Simulation summary

* SiC2 [P-3m1], +1% biaxial strain in the (0001) plane: non-SCC DFTB (tight binding) (remark: without LO-TO splitting) top optical phonon 1157 cm⁻¹
* wurtzite MgTe, under biaxial strain of -3.6% in the (0001) plane: GGA-PBEsol (remark: without LO-TO splitting) top optical phonon 282 cm⁻¹
* O6Pb2SnTi [#14]: GGA-PBEsol (remark: without LO-TO splitting) top optical phonon 746 cm⁻¹
* B1 MgSe: GGA-PBE (remark: without LO-TO splitting) top optical phonon 173 cm⁻¹
* Si2Sn [#119], under biaxial strain of -0.8% in the (110) plane: LDA (remark: without LO-TO splitting) top optical phonon 450 cm⁻¹
* LaYHf2O7 [Imma]: SevenNet-l3i5 (machine-learned potential) (remark: without LO-TO splitting) top optical phonon 755 cm⁻¹
* CuGaO2 [#194], with the lattice vectors of CuAlO2: GGA-PBEsol (remark: without LO-TO splitting) top optical phonon 842 cm⁻¹ [observed: unstrained CuGaO2 (rhombohedral delafossite, R-3m): highest zone-centre phonon 729 cm⁻¹ (Raman spectroscopy)]
* HgPbSTe [#156]: GGA-PBE (remark: without LO-TO splitting) top optical phonon 171 cm⁻¹
* NaO4VY [#107]: PET-OMat-S (machine-learned potential) (remark: without LO-TO splitting) top optical phonon 676 cm⁻¹
* NbP [#109], under biaxial strain of -3% in the (110) plane: GGA-PBE (remark: without LO-TO splitting) top optical phonon 405 cm⁻¹ [observed: unstrained NbP (non-centrosymmetric body-centred tetragonal (NbAs type), I41md): highest zone-centre phonon 389.2 cm⁻¹ (single crystal, 300 K, polarized micro-Raman)]
* cubic SZn, under biaxial strain of -1% in the (001) plane: GGA-PBEsol (remark: without LO-TO splitting) top optical phonon 286 cm⁻¹ [observed: unstrained SZn (F-43m): highest zone-centre phonon 277.5 cm⁻¹ (16 K, Raman scattering)]
* O3W [#129]: WC (remark: without LO-TO splitting) top optical phonon 1042 cm⁻¹
* YAl2GaN4 [Cmmm]: PET-MAD-S 1.6 (machine-learned potential) (remark: without LO-TO splitting) top optical phonon 770 cm⁻¹
* LiAu2 [P6/mmm]: PET-OMat-S (machine-learned potential) (remark: without LO-TO splitting) top optical phonon 169 cm⁻¹
* Ge3C [R3m]: GFN1-xTB (tight binding) (remark: without LO-TO splitting) top optical phonon 509 cm⁻¹
* Co3PdSi8 [#12]: PET-OMat-S (machine-learned potential) (remark: without LO-TO splitting) top optical phonon 390 cm⁻¹
* MnO6Sn2Zn [#146]: PET-OMat-S (machine-learned potential) (remark: without LO-TO splitting) top optical phonon 578 cm⁻¹
* BaPbZr2O6 [Pmm2]: GGA-PBEsol (remark: without LO-TO splitting) top optical phonon 709 cm⁻¹
* Ni4TaTi [#216]: MACE-MPA-0 (machine-learned potential) (remark: without LO-TO splitting) top optical phonon 392 cm⁻¹
* rock-salt HfN [#225], under 8 GPa: CHGNet 0.3.0 (machine-learned potential) (remark: without LO-TO splitting) top optical phonon 262 cm⁻¹
* Ba4Se3Te [#221]: GGA-PBE (remark: without LO-TO splitting) top optical phonon 126 cm⁻¹
* SSeW, atomically thin sheet, +1.2% in-plane biaxial strain: Stillinger-Weber (force field) (remark: without LO-TO splitting) top optical phonon 483 cm⁻¹
* C3Si2Sn [#44]: PET-MAD-S 1.6 (machine-learned potential) (remark: without LO-TO splitting) top optical phonon 809 cm⁻¹
* HfN2Zr [#123]: GGA-PBEsol (remark: without LO-TO splitting) top optical phonon 526 cm⁻¹